DFT results

Experimentally, Ga2Te5 (I4/m) has a smallest direct gap of 1.36 eV (film, optical absorption corrected for scattering). When Ga2Te5 (space group C2/m) is calculated with hybrid DFT (HSE06), the calculated band gap E_g is 0.8 eV. We ran DFT (r2SCAN) on DyMgPdAg (space group F-43m) (remark: 4f levels left out) and found that its calculated band gap E_g is 0.0 eV. Measurements on Cu2O (phase not stated) find a band gap of 2.1 eV (298 K, from conductivity slope or optical absorption edge, not stated which). We ran DFT (r2SCAN) on Cu2O (space group P6422) and found that its calculated band gap E_g is 0.0 eV. When BeTe (F-43m) is measured, the band gap is 2.8 eV. When BeTe (space group F-43m) is calculated with an optimally tuned hybrid with spin-orbit coupling, the calculated band gap E_g is 2.8 eV. When LaBiO2Te (space group Cmcm) is calculated with r2SCAN+rVV10, the calculated band gap E_g is 1.4 eV. We ran rev-vdW-DF2 on W2Si2AsP5 (space group P3m1) and found that its calculated band gap E_g is 0.6 eV. We ran DFT (r2SCAN) on Lu3BiSb2 (space group P-3m1) and found that its calculated band gap E_g is 0.0 eV. We ran hybrid DFT (HSE06) on Ca3Mg6SnGeSi3 (space group P63) and found that its calculated band gap E_g is 0.4 eV. We ran hybrid DFT (HSE06) on BaLa2Te4 (space group Fd-3m) and found that its calculated band gap E_g is 2.4 eV. When La2ScAlO6 (space group R-3) is calculated with hybrid DFT (HSE06), the calculated band gap E_g is 6.1 eV. We ran hybrid DFT (HSE06) on Cs4VSe4 (space group P-421c) and found that its calculated band gap E_g is 1.8 eV. We ran DFT (PBEsol) on Sc3Pd2AuSiSb2 (space group Imm2) and found that its calculated band gap E_g is 0.3 eV. When spinel MgIn2O4 (space group Fd-3m) is calculated with hybrid DFT (HSE06), the calculated band gap E_g is 3.5 eV. When Fe3Ge2O8 (space group C2/m) is calculated with r2SCAN+U, the calculated band gap E_g is 1.4 eV. Measurements on BaTiO3 (tetragonal perovskite) find a band gap of 3.2 eV (approximate value). When rhombohedral BaTiO3 (space group R3m) is calculated with DD-RSH-CAM with spin-orbit coupling, the calculated band gap E_g is 5.0 eV. We ran hybrid DFT (HSE06) on SnMoO2S2 (space group P3m1) and found that its calculated band gap E_g is 1.7 eV. We ran r2SCANh on LaAuO2 (space group R-3m) and found that its calculated band gap E_g is 3.6 eV. We ran DFT (r2SCAN) on BaB3C12N3H (space group P-6) and found that its calculated band gap E_g is 0.0 eV. We ran DD-r2SCANH with spin-orbit coupling on MgIn4P4Te (space group Imm2) and found that its calculated band gap E_g is 1.7 eV. We ran DFT (r2SCAN) on CaTa2Si4O14 (space group Pmc21) and found that its calculated band gap E_g is 4.5 eV. We ran r2SCANh on Sr5Cu2O8 (space group P4/mnc) and found that its calculated band gap E_g is 2.6 eV. We ran r2SCANh on Hf3ON3 (space group I-43m) and found that its calculated band gap E_g is 0.0 eV. When NaPaO3 (space group R-3c) is calculated with hybrid DFT (HSE06), the calculated band gap E_g is 5.1 eV. When NdBi2 (space group Cmcm) is calculated with r2SCAN+rVV10 (remark: 4f levels left out), the calculated band gap E_g is 0.0 eV.